Crystal & Symmetry & Case & Method & Remark & Result & expt. \\
\hline
LaF$_3$ & Pnma & +1% strain applied along the [100] axis & HSE06+D3(BJ)-ATM & - & calculated E$_g$ (direct) 9.591 eV & unstrained LaF3 (P-3c1): band gap = 9.7 eV \\
ordered Cd$_{0.5}$Zn$_{0.5}$S & P$\bar{4}$m2 & cell parameters taken from CdZnSe$_2$ & DFT (PBEsol) & - & incompressibility 35 GPa & - \\
HfTi$_2$VO$_8$ & Cmmm & (010) in-plane biaxial strain of -1.6% & PET-OMat-S (machine-learned potential) & - & atomic volume 10.8 Å³/atom & - \\
HfZr$_2$VO$_8$ & Amm2 & - & DFT (PBEsol) & - & highest spin moment of any atom 1.020 μB & - \\
BaMnSb2 & I4/mmm & -1.5% uniaxial strain along [001] & DFT (PBEsol) & - & calculated bandgap energy 0.00 eV & - \\
Cd$_2$ZnTe$_3$ & Cm & uniaxial ε_[001] = +1%, ε$_⊥$ = 0 & BLYP+D3 & - & average electron effective mass 0.05 m0 & - \\
WReS$_2$Te$_2$ & - & 2D sheet & DFT (PBE) & doubtful & WF 3.58 eV & - \\
rutile (TiO$_2$) & - & - & PW91 & - & calculated E$_g$ (direct) 1.792 eV & smallest direct gap = 3.2 eV (rutile) \\
HfZrO4 & P-4m2 & +1.6% uniaxial strain along [001] & DFT (PBEsol) & - & static relative permittivity 66.1 & Hf0.5Zr0.5O2 (alloy, mixed orthorhombic/tetragonal): static permittivity = 36 (298 K, 10 nm ALD film, oxygen-rich (10 s ozone dose), 1 kHz, zero bias, small-signal capacitance) \\
ordered Hf$_{0.5}$Ti$_{0.5}$Si & P2$_1$/m & uniaxial ε_[100] = -2.4%, ε$_⊥$ = 0 & optB88-vdW & - & calculated bandgap energy 0.00 eV & - \\
fcc Fe & Fm$\bar{3}$m & - & DFT (PBE) & not the ground state & net spin moment 1.05 μ_B/atom & Fe (fcc, Fm-3m): saturation moment per atom = 2.5 μB (film, metastable fcc, epitaxial, high-spin, lattice constant 3.65 A) \\
Tl$_2$PbSnI$_6$ & P4/mmm & - & PET-MAD-S 1.6 (machine-learned potential) & - & atomic volume 47.9 Å³/atom & - \\
WSbBr & P$\bar{6}$m2 & - & PET-MAD-S 1.6 (machine-learned potential) & doubtful: it includes the strain energy of another functional's geometry & heat of formation 0.32 eV/atom & - \\
ordered PbSi$_{0.5}$Ge$_{1.5}$ & P3m1 & - & PET-OMat-S (machine-learned potential) & - & heat of formation 0.28 eV/atom & - \\
BiVO$_4$ & Cmmm & - & SevenNet-l3i5 (machine-learned potential) & without LO-TO splitting & top zone-centre optical mode 541 cm^-1 & BiVO4 (C2/c): highest zone-centre phonon = 820 cm⁻¹ (powder, symmetric V-O stretching, Raman-active modes only, Raman spectroscopy) \\
smithsonite (ZnCO$_3$) & R$\bar{3}$c & - & AM05 & - & atomic volume 9.4 Å³/atom & volume = 9.39 Å³/atom (diffraction) \\
HfZr$_2$TaN$_4$ & P3m1 & (0001) in-plane biaxial strain of -0.5% & DFT (PBE) & - & unit-cell parameter a 3.105 Å; c 22.13 Å; crystallographic density D$_x$ 10.75 g/cm³; mean NN distance 2.244 Å; shortest N–X distance (X in the first shell) 2.220 Å; distance from nitrogen to the furthest atom in its first coordination sphere 2.325 Å & - \\
BaFe$_9$As$_2$P$_3$ & P6$_3$/mmc & - & DFT (PBE) & - & unit-cell parameter a 6.818 Å; c 10.40 Å & - \\
Nb$_2$VN$_3$ & P$\bar{6}$m2 & (0001) in-plane biaxial strain of +2.4% & DFT (r2SCAN) & - & atomic volume 10.6 Å³/atom & - \\
ordered NaAuTe$_{0.5}$Se$_{0.5}$ & P4mm & at 1.5 GPa & DFT (r2SCAN) & - & atomic volume 22.5 Å³/atom & - \\
ordered YScAl$_{0.5}$In$_{0.5}$N$_3$ & P2/m & -4.5% biaxial (001) strain at constant perpendicular cell length & PET-OMAD-S+D3(BJ) (machine-learned potential) & - & energy difference ΔE with respect to the unstrained lattice 80.32 meV/atom; ⟨σ$_∥$⟩ (tension positive) -26.61 GPa & - \\
RuPtPdNi & Pmmm & +3% shear strain between [001] and [010] & PW91 & - & N(E) within ~0.2 eV of E$_F$ 1.639 states/eV per atom; energy difference ΔE with respect to the unstrained lattice 4.736 meV/atom; shear stress 3.619 GPa & - \\
ScPb$_2$TaO$_6$ & Pmm2 & (001) in-plane biaxial strain of +0.5% & MACE-MPA-0 (machine-learned potential) & - & atomic volume 14.3 Å³/atom & - \\
Na$_2$H$_2$OS & Pm & - & DFT (PBE) & - & average distance from the Na site to the atoms in its nearest-neighbour shell 2.336 Å & - \\